| compound | symmetry | system | functional | volume per atom [Å³/atom] | observed |
|---|---|---|---|---|---|
| CaBi | P63/mmc | -0.8% biaxial strain in the (0001) plane | DFT (r2SCAN) | 34 | - |
| Ni₃Nb₂Mg | P4/mmm | +1.6% biaxial strain in the (001) plane | DFT (r2SCAN) | 14 | - |
| BiLi₂Na | R3m | - | DFT-LDA | 24 | - |
| inverse perovskite PbSr₃O | - | -2% biaxial strain in the (110) plane | DFT (PBEsol) | 26 | unstrained PbSr3O (Pm-3m): volume = 27.32 Å³/atom (diffraction) |
| Pd5Hg | Cmmm | - | DFT (PBEsol) | 15 | - |
| In₂B₂AsP₃ | P3m1 | - | PET-OMAD-S (machine-learned potential) | 17 | - |
| GaCsS₂-mC16 | - | - | DFT (r2SCAN) | 32 | volume = 30.83 Å³/atom (diffraction) |
| Hf₂WS₅Te | P3m1 | - | rVV10 | 22 | - |
| ordered Pt₃Si₀.₅Ge₁.₅ | C2/m | -0.8% uniaxial strain along [100] | hybrid DFT (HSE06) | 16 | - |
| TlCl₂Br | Cm | - | SCAN+rVV10 | 29 | - |
| ZnCu₂I₄ | P-42m | - | OFR2 | 30 | - |
| VZnN₂ | R-3m | - | DFT (PBEsol) | 9 | - |
| CuNbO3 | C2/m | +2.4% biaxial strain in the (001) plane | PET-OMAD-S+D3(BJ) (machine-learned potential) | 13 | unstrained CuNbO3 (C2/m): volume = 13.54 Å³/atom (diffraction) |
| cubic trisodium antimonide | - | +1% uniaxial strain along [001] | MACE-MPA-0 (machine-learned potential) | 26 | unstrained Na3Sb (P63/mmc): volume = 29.48 Å³/atom (diffraction) |
| Na₃BrF₂ | P-3m1 | - | DFT-LDA | 15 | - |
| SnPb₂SSe₂ | P-3m1 | +2% biaxial strain in the (10-10) plane | optB86b-vdW | 28 | - |
| Al₃As₂Sb | I-4m2 | at 4 GPa | DFT (PBEsol) | 24 | - |
| AgYSSe | Cmm2 | +0.75% uniaxial strain along [010] | DFT (r2SCAN) | 23 | - |
| AlTi₃N₂ | P6₃/mmc | - | SevenNet-l3i5 (machine-learned potential) | 12 | - |
| GeSiC | P3m1 | at 6 GPa | GFN1-xTB (tight binding) | 15 | - |
| VTa₂WC₃ | R3m | - | DFT (PBEsol) | 11 | - |
| ordered SrNiSi₂.₅Ge₀.₅ | Amm2 | at 2 GPa | MACE-MPA-0 (machine-learned potential) | 17 | - |
| Zn₃AuSc₃Si₂ | P-62m | - | PET-MAD-S 1.6 (machine-learned potential) | 17 | - |
| Co3CuAl2 | P4mm | - | PET-OMat-S (machine-learned potential) | 12 | - |
| CuPtZr₆ | Pm-3 | - | r²SCAN+SOC | 20 | - |
| AlW₆Si | Pm-3 | - | hybrid DFT (HSE06) | 15 | - |
| AgNi₂Cr | P4/mmm | - | BLYP | 13 | - |
| lanthanum disilicide | P6₃mc | - | DFT (PBEsol) | 22 | - |
| mercury monoxide | I4/m | - | DFT (PBEsol) | 20 | HgO (Imm2): volume = 16.13 Å³/atom (diffraction) |
| ordered CuIn₀.₅Ga₀.₅SeS | Fmm2 | - | DFT (r2SCAN) | 21 | - |
| InCo₂Zr | Immm | - | DFT (r2SCAN) | 15 | - |
| AuY | Cmcm | - | DFT (r2SCAN) | 24 | AuY (Pm-3m): volume = 22.54 Å³/atom (diffraction) |